Calculated properties

Fe4Pt2Pd3 (C2/m), (100) facet, thickness t = 8.0 Å; r2SCAN+rVV10; work function 4.48 eV
Pt3Pd2Zn4 (P-3m1), (11-20) facet, thickness t = 6.4 Å; r2SCAN+D3(BJ)-ATM; work function 4.97 eV
TiVMoCo (P4mm), (110) facet, thickness t = 6.4 Å; HSE06; work function 4.51 eV
W5Mo (C2/m), (110) surface, 12.0 Å film; r2SCAN; work function 4.07 eV
ordered InP0.6As0.4 (R-3m), (11-20) facet, thickness t = 5.8 Å; BEEF-vdW; work function 4.71 eV
Au5Cu (P4/mmm), (110) surface, 8.1 Å film; r2SCAN; work function 5.00 eV
Ta5W (P4/mmm), (110) facet, thickness t = 6.9 Å; r2SCAN+SOC; work function 4.85 eV
BaZnGa (Pnma), (010) facet, thickness t = 9.7 Å; LDA; work function 2.67 eV
CoSn2 (cobalt distannide) (I4/mcm), (101) facet, thickness t = 4.1 Å; vdW-DF-C09; work function 4.30 eV
Ta2W (P-3m1), (0001) facet, thickness t = 8.5 Å; r2SCAN; work function 3.81 eV
Fe2PtNi4 (Cm), (010) facet, thickness t = 6.4 Å; PBEsol; work function 4.58 eV
Mg2La3In4 (C2/m), (010) facet, thickness t = 5.0 Å; SG4; work function 3.42 eV
ScAuAg, film with its surfaces parallel to the (110) planes, t ≈ 7 Å, outermost Ag atoms replaced with Cd; AM05; work function 3.79 eV
Mg3Si2, film with its surfaces parallel to the (100) planes, ca. 8 Å thick; r2SCAN; work function 3.81 eV
ordered HfS1.5Te0.5, Sb_Te center in a sheet, 1/6 substitution; r2SCAN; work function 5.20 eV
Mn2AlSi (P4/mmm), (110) facet, thickness t = 6.1 Å; HSE06; work function 4.45 eV
SrAu4CuGa2 (R-3m), (10-10) facet, thickness t = 5.1 Å; HSE06; work function 3.65 eV
WSb2S (C2/m), (110) facet, thickness t = 9.4 Å; r2SCAN; work function 4.48 eV
MnRu3 (Pmmn), (100) surface, 8.3 Å film; TASK (remark: doubtful); work function 4.38 eV
Ag4Al (I4/m), (110) facet, thickness t = 9.0 Å; HISS (remark: doubtful); work function 3.97 eV
tetragonal dichromium boride, (101) facet, thickness t = 11.4 Å; HSE06; work function 4.16 eV [lab value: Cr2B (Fddd): work function 2.46 eV (extrapolated to 0 K from linear high-temperature dependence)]
Fe2PtNi (R-3m), (11-20) surface, 3.9 Å film; HSE06; work function 4.46 eV
MgHf2S4 (C2/m), (001) facet, thickness t = 5.5 Å; r2SCAN; work function 5.34 eV
Hf2PdCu2 (P4/mbm), (101) facet, thickness t = 12.3 Å; HISS; work function 3.67 eV
Ag2V3S6Te (P-62m), (10-10) facet, thickness t = 14.1 Å; HSE06; work function 4.77 eV
ZrInSeS (R3m), (11-20) facet, thickness t = 5.4 Å; r2SCAN+SOC; work function 4.17 eV
SrMg4 (I4/m), (001) surface, 10.6 Å film; vdW-DF-cx; work function 2.41 eV
RhPt2Ga2 (P-3m1), (11-20) facet, thickness t = 8.2 Å; PBEsol; work function 4.93 eV
BaPtAuBiSb (P21/m), (100) surface, 9.8 Å film; r2SCAN+SOC; work function 3.70 eV
V5Mo2 (C2/m), (100) facet, thickness t = 4.5 Å; vdW-DF2; work function 4.00 eV
rock-salt tantalum carbide (Fm-3m), (001) facet, thickness t = 4.4 Å; r2SCAN+rVV10; work function 3.21 eV [lab value: work function 4.3 eV ((001) face, experiment quoted from Aizawa)]
HfPd2In, film with its surfaces parallel to the (110) planes, ca. 10 Å thick; PBEsol; work function 4.27 eV